Computed values

r2SCAN gives wurtzite-type AlN ((0001) film at +1% biaxial strain) (remark: not checked against measurements) a static permittivity perpendicular to c (at fixed strain) of 7.94 and a static permittivity along c (at fixed strain) of 9.35. B3LYP-D4/C-PCM with no outer waters gives [Ni(NH$_2$OH)$_3$(H$_2$O)$_3$]2+ (solvent: water) (octahedral, triplet, ligand bound by 3 amine N, protonated at O on N ×3; ligand, in any protonation state: hydroxylamine) a shortest bond length from Ni to the ligand's amine N of 2.090 Å, a longest bond length from Ni to the ligand's amine N of 2.104 Å, a shortest bond length from Ni to water of 2.126 Å and a longest bond length from Ni to water of 2.131 Å. r2SCAN+rVV10 gives the etch step (*O)SiF3 + HCl(g) → *OH + SiClF3(g) (HCl breaking the last Si-O back bond; once the site has reacted with 1 HF) on a-SiO$_2$ with 4.1 OH/nm² (at a site where one Si atom starts bonded to F at 1.56, F at 1.57, F at 1.57, O at 1.59 Å, 1.45 nm² cell) (remark: one patch of a glass that a learned potential made; one site of one small amorphous model; the surface is metastable, as it has a lower form) a zero-point correction to the activation barrier (from the adsorbed state) of 0.00 eV, a zero-point correction to the transition-state energy (relative to the separated reactants) of 0.06 eV, a zero-point correction to the adsorption energy before reaction of 0.06 eV and a zero-point correction to the reaction energy (from the separated reactants to the separated products) of 0.10 eV. r2SCAN predicts that H interstitial in amorphous InGaZnO$_4$ (charge +1, as a hydroxyl whose O is bonded to Zn at 2.02 Å, Zn at 2.08 Å, In at 2.39 Å, with the next O 1.89 Å from H) (remark: a learned potential made the glass; this method's wavenumbers just missed their lab check) has a harmonic O-H stretch wavenumber of 3464 cm-1, a O-H bond length of 0.979 Å and a Bader charge of H of 0.59 e. rev-vdW-DF2//r2SCAN+rVV10 gives the reaction Ru(C6H6)(chd) → Ru(chd)* + C6H6* (Ru(C6H6)(chd) = (benzene)(1,3-cyclohexadiene)ruthenium) at a full inhibitor layer of bis(dimethylamino)dimethylsilane (bound by SiMe2(NMe2)2 → SiC4H12N* + C2H6N*; 1.1 per nm²) on bare TiN(100) (1.78 nm² cell) (remark: not checked against measurements; an unconfirmed saddle) a transition-state energy (relative to the separated reactants) of 1.23 eV and a shift of the transition-state energy by the inhibitor (inhibited less uninhibited surface, each at its best site) of 1.92 eV. B3LYP-D4/C-PCM gives the reaction intermediate for cleavage of the Ge–S bond in GeH$_2$(OH)-SGeH$_3$ (GeS$_2$ cluster model) by HF in aqueous solution (3 further explicit waters, etchant at 1 mol/L, associative path; at this point: adduct) a Ge-S distance (bond to the leaving group) of 2.407 Å, a Ge-F distance (new bond) of 2.015 Å and an angle between the new bond and the bond to the leaving group of 176 degrees. r2SCAN predicts that a vacancy of As in zinc-blende AlAs in F-43m (in its lowest form at each charge) (remark: not checked against measurements) has a relaxation volume (charge +1, Fermi level at the valence band top) of -10.9 Å³, a relaxation volume (charge +1, Fermi level at the conduction band bottom) of -14.1 Å³, a slope of the formation energy with tensile biaxial strain in the (001) plane (charge +1, Fermi level at the valence band top) of 54 meV/% and a slope of the formation energy with tensile strain under uniaxial stress along [110] (charge +1, Fermi level at the valence band top) of 27 meV/%. HSE06 (partly with r2SCAN force constants) + T-matrix and Boltzmann transport predicts that magnesium at the beryllium position in bromellite (BeO) (neutral, 1e20 defects/cm³) (remark: the same calculation in r2SCAN missed its lab check) has a mean phonon-defect scattering rate from the mass change alone (3 THz) of 0.15 ns⁻¹, a mean phonon-defect scattering rate from the mass change alone (4 THz) of 0.54 ns⁻¹, a mean phonon-defect scattering rate from the mass change alone (6 THz) of 4.0 ns⁻¹, a mean phonon-defect scattering rate from the mass change alone (8 THz) of 25 ns⁻¹, a mean phonon-defect scattering rate from the mass change alone (12 THz) of 45 ns⁻¹ and a mean phonon-defect scattering rate from the mass change alone (16 THz) of 65 ns⁻¹. r2SCAN on r2SCAN+rVV10 geometries predicts that a C atom (in C8H21N2Si; bonded to N and 3 C; C-N 1.48 Å, C-C 1.52 to 1.53 Å) of reacted SiH2(NHtBu)2 (split into C8H21N2Si (on Co and Si) and H (on Co and Si)) on CoSi$_2$(111) (bare, Si-Co-Si termination) (coverage 0.91 per nm²) (remark: other products may be lower; the hole is probably overscreened in this small cell; a charge-transfer final state, so the main line may lie higher) has a Bader charge of C (with the core hole, counting its charge) of -0.68 e and an adsorbate's gain of Bader electrons with the core hole (which overstates the charge transfer) of 0.46. HSE06//r2SCAN+rVV10 gives Si0.5Ge0.5(100)-(2×1), with one Cl on each dimer atom, after replacing 4.9 Cl per nm² by F (1.23 nm² cell) (remark: a rebuilt layer, which a real surface needn't reach; one random arrangement of the alloy; r2SCAN+rVV10 missed its lab check on level shifts) a shift of the vacuum level from the unmodified surface (against the potential deep in the slab) of -0.16 eV. r2SCAN+rVV10 predicts that wurtzite AlN alloyed with Ca and Ti at 16.7% and 16.7% of the cation sites, respectively ((0001) film at +3% biaxial strain, one quasi-random Al32Ca8Ti8N48 cell, single domain) has a clamped-ion piezoelectric constant e33 of -0.44 C/m², an internal-strain part of the piezoelectric constant e33 of 2.65 C/m² and a clamped-ion elastic constant C33 of 342 GPa. harmonic transition-state theory on rev-vdW-DF2 gives CH$_3$N(CH$_2$)CH$_2$O* dissociation to CH$_3$N(CH$_2$)CH$_2$* + O* at the (111) surface of copper (remark: this method missed its lab check on barriers; no saddle was found on the path) a log10 of the forward rate constant in s⁻¹ (200 °C) of 8.0, a log10 of the forward rate constant in s⁻¹ (300 °C) of 9.0, a log10 of the forward rate constant in s⁻¹ (400 °C) of 9.8 and a log10 of the backward rate constant in s⁻¹ (300 °C, per site at unit coverages) of 13.1. RPBE//rev-vdW-DF2 gives the surface reaction Si$_3$H$_8$* + Cl* → SiH$_3$SiH$_2$SiH$_2$* + HCl* on the Si-terminated NiSi$_2$(111) surface (remark: not checked against measurements) a reaction energy (each species adsorbed separately) of 0.59 eV. RPBE gives LiC6 in P6/mmm a lattice constant a of 4.3426 Å and a lattice constant c of 3.8658 Å. Experiment gives it a = 4.32, c = 3.7 Å (in situ neutron powder diffraction). rev-vdW-DF2//r2SCAN+rVV10 gives the etch step *RuO3 + *F → RuO3F(g) (the Ru is an adatom, and takes F from the terrace) on (0001) surface of ruthenium carrying 4.0 F per nm² on the terrace (1.01 nm² cell) (remark: not checked against measurements; a higher saddle may lie on the way; a lower path may exist; other bonds change too; the open-shell product is less sure; the path was followed in a higher electronic state) an overall barrier (largest rise from any state to a later one, desorption included) of 5.36 eV. RPBE//r2SCAN+rVV10 gives the reaction SiMe3(NMe2) → SiMe3* + NMe2* (dissociative adsorption) on clean monoclinic WO$_3$(001) (1.08 nm² cell) (remark: r2SCAN+rVV10 missed its lab check on barriers; a structure isn't fully relaxed; the path was followed in a higher electronic state) a reverse barrier of 1.59 eV. LAK predicts that NaTl-type LiZn in Fd-3m (remark: not checked against measurements) has a Fermi surface area summed over both spins of 36.3 Å⁻², a mean Fermi velocity of 11.6 ×10⁵ m/s and a density of states at the Fermi level of 0.286 states/(eV atom). r2SCAN gives nitrogen at the oxygen position complexed with titanium at the hafnium position in m-HfO$_2$ (charge +3, at a 3-fold site of O, C1 symmetry, local vibrational mode: the only one) (remark: its lab check passed, but had no case like this; the structure may be metastable in r2SCAN) an isotope shift of the harmonic wavenumber (¹⁵N in place of ¹⁴N at the defect's N) of -17.3 cm-1. r2SCAN molecular dynamics gives a recoiling Si atom in Si in Fd-3m (bonded to 4 Si, 144-atom cell at 0 K, kicked along [-0.46 -1 -0.53], 60° from pointing at a bonded neighbour, on a line that passes 0.8 Å from the Si atom 4.4 Å ahead, one trajectory after a recoil of 13.1 eV) a time of the highest potential energy of 80.9 fs, a distance of the struck atom from its site (at the highest potential energy) of 3.83 Å and a closest Si-Si approach in the cell of 2.07 Å. r2SCAN ΔSCF on r2SCAN+rVV10 geometries predicts that a C atom (in C6H15NSi; bonded to 3 H and C; one of 4 alike) of reacted SiH3(NiPr2) (split into C6H15NSi (on Co) and 2 × H (on Co)) on bare Co(0001) (coverage 1.19 per nm²) (remark: its lab check passed, but had no case like this; other products may be lower; the hole is probably overscreened in this small cell; a charge-transfer final state, so the main line may lie higher) has a core-level C 1s binding energy (from the Fermi level, calibrated to one measured line) of 285.32 eV. r2SCAN predicts that F on O's site in amorphous Ga-Zn oxide (Ga:Zn = 2:1) (at an O site originally bonded to Ga at 1.85 Å, Ga at 2.03 Å, Zn at 2.12 Å, Zn at 2.15 Å, Fermi level at the conduction band minimum, against ½F2 and ½O2) (remark: a learned potential made the glass; not checked against measurements; one site in one model) has a formation energy (charge +1) of -0.74 eV. r2SCAN+rVV10//rev-vdW-DF2 gives CH$_3$CHCHN(CH$_3$)CH$_3$ on Al-terminated θ-CuAl$_2$(001) (remark: the same calculation in rev-vdW-DF2 missed its lab check) an adsorption energy (negative if bound) of -1.86 eV and a formation energy (against CH4(g), NH3(g) and H2(g)) of 3.79 eV. RPBE//rev-vdW-DF2 gives the reaction Sc(acac)* → Sc* + acac* on Sc/Si-terminated ScSi(010) (axes c < a < b) (acac: acetylacetonate) (remark: this method puts whole depositions too far uphill; the program warned about an electronic state) a reaction energy (each species adsorbed separately) of 2.48 eV. PBEsol ΔSCF on r2SCAN geometries predicts that aluminum at the germanium position in alpha-quartz GeO$_2$ in P3$_1$21 (charge -1, atom: O with 1 Ge at 1.71 Å and 1 Al at 1.75 Å, 1.8 Å from the defect) (remark: such values missed their lab check) has a core-level O 1s binding-energy shift (relative to the perfect crystal) of -1.62 eV. B2GP-PLYP-D3(BJ)//ωB97X-D3(BJ) gives the gas-phase EI fragmentation of Ca(allyl) giving Ca⁺ + allyl• + 2e⁻ (remark: not checked against measurements) a thermochemical threshold energy at 0 K of 7.49 eV. r2SCAN+rVV10 predicts that P42/nmc tetragonal Hf$_{0.5}$Zr$_{0.5}$O$_2$, Lu on 6.25% of cation sites, compensating O vacancies on 1.56% of O sites (clamped to the polar phase's (111) plane at -2% biaxial strain, in its own lowest orientation, one quasi-random Hf15Zr15Lu2O63 cell) (remark: the tetragonal cell is distorted, and is tetragonal only on average) has a density of 8.408 g/cm³ and an effective polar phonon frequency of 245 cm-1. r2SCAN+rVV10 gives the reaction Ti-O + H2O → Ti-OH + H-O of one molecule with one Ti-O bond in amorphous TiO2 (at one 2.02 Å bond picked as typical, with the attacked Ti bonded to 6 O, and the leaving O to 3 Ti at angles of 101° and 138° to the bond) (remark: this method missed its lab check on reaction energies; a learned potential made the glass; other bonds change too; the search is unsure in glasses with a metal; the attacked bond doesn't fully break) a reaction energy (from the free gas and the empty glass, negative if favourable) of 0.68 eV. HSE06 on r2SCAN geometries predicts that an O atom (bonded to 1 In, 1 Ga and 1 Zn; 3.39 Å from the defect) at an O vacancy holding one H (charge +1; as H on metal; the missing O was bonded to 3 In; nearest metals In at 2.1 Å, In at 2.1 Å, In at 2.6 Å, In at 3.3 Å and Zn at 3.5 Å) in a-InGaZnO (In:Ga:Zn = 2:1:2) (remark: such values missed their lab check; a learned potential made the glass) has a quadrupole coupling C_Q of ¹⁷O of 3.83 MHz. harmonic transition-state theory on optB88-vdW//rev-vdW-DF2 gives the reaction SiBr2I* → SiBr2* + I* on Si-terminated ZrSi2(021) (axes c < a < b) (remark: the same calculation in rev-vdW-DF2 missed its lab check on barriers) a log10 of the forward rate constant in s⁻¹ (200 °C) of 12.2, a log10 of the forward rate constant in s⁻¹ (300 °C) of 12.2, a log10 of the forward rate constant in s⁻¹ (400 °C) of 12.2 and a log10 of the backward rate constant in s⁻¹ (300 °C, per site at unit coverages) of 4.7. LAK with a full core hole on r2SCAN geometries gives an O atom (neighbours Ga at 1.82 Å (which has 4 O), Ga at 1.96 Å (6 O), Zn at 1.97 Å (5 O)) in a-InGaZnO (In:Ga:Zn = 1:2:1) (defect-free, quenched sample 3, 1 eV broadening, energy scale calibrated to ZnO's measured peak) (remark: not checked against measurements; a learned potential made the glass) a peak cross-section of the O K-edge absorption (1st of 3 peaks) of 1.06 Mb, a peak cross-section of the O K-edge absorption (2nd of 3 peaks) of 0.87 Mb and a peak cross-section of the O K-edge absorption (3rd of 3 peaks) of 0.50 Mb. r2SCAN+rVV10 gives wurtzite AlN with Hf on 6.25% of the cation sites and compensating vacancies on 2.08% of the cation sites ((0001) film at -2% biaxial strain, one quasi-random Al44Hf3N48 cell) an effective coordination number of Al of 4.0, a mean bond length of Al of 1.874 Å, an effective coordination number of Hf of 4.1, a mean bond length of Hf of 2.032 Å, an effective coordination number of N of 3.9 and a mean bond length of N of 1.880 Å. CCSD(T)//ωB97X-D3(BJ) gives the gas-phase dissociative ionization e⁻ + PEt → P + C2H5⁺ + 2 e⁻ (remark: not checked against measurements) a thermochemical threshold energy at 0 K of 10.60 eV.